Calculated properties

| compound | symmetry | system | expt. | functional | remark | result |
|---|---|---|---|---|---|---|
| AlGaO3 | R32, No. 155 | - | - | LDA | without LO-TO splitting | highest-frequency Γ mode without LO–TO splitting 720 cm-1 |
| Hf8C3N3 | C2/m, No. 12 | -1% biaxial strain in the (001) plane | - | PBEsol | - | density of states N(E) averaged over approximately EF ± 0.4 eV 0.432 states/eV per atom; energy difference ΔE with respect to the unstrained lattice 3.671 meV/atom; average in-plane normal stress (+ tensile, − compressive) -4.376 GPa |
| RuO2 | P42/mnm | at 4.5 GPa | RuO2 (P42/mnm) at ambient pressure: plasma energy = 5.22 eV (Drude term of Drude-Lorentz fit, bulk), plasma energy = 3.16 eV (in the basal plane, reflectivity) | PBE | - | density of states N(E) averaged over approximately EF ± 0.2 eV 0.578 states/eV per atom; directionally averaged bare plasma frequency 3.536 eV; ab-plane unscreened plasma frequency 3.537 eV; Drude plasma frequency for light polarized along c 3.534 eV; direction-averaged resistivity scaling figure of merit (ρ0λ) 12.08 10⁻¹⁶ Ω m²; basal-plane resistivity scaling figure of merit (ρ0λ) 12.34 10⁻¹⁶ Ω m² |
| wurtzite Si0.5Ge0.5 | - | -2.4% uniaxial strain along [11-20] | - | GFN1-xTB (tight binding) | - | computed direct gap Eg,dir 1.080 eV |
| WMoSe4 | - | sheet | - | GFN1-xTB (tight binding) | - | conduction-band effective mass 0.58 m₀ |
| Ti5CN4 | I4/m | +0.8% biaxial strain in the (001) plane | - | PBEsol | - | density of states N(E) averaged over approximately EF ± 0.2 eV 0.384 states/eV per atom; energy difference ΔE with respect to the unstrained lattice 2.297 meV/atom; average in-plane normal stress (+ tensile, − compressive) 5.083 GPa |
| Ti2NBr | P-6m2, No. 187 | +1% biaxial strain in the (0001) plane | - | PBEsol | - | computed band gap Eg 0.00 eV |
| ordered CdSn2S1.5Se1.5 | P2/m, No. 10 | - | - | MACE-MPA-0 (machine-learned potential) | - | average volume per atom 25.1 Å³/atom |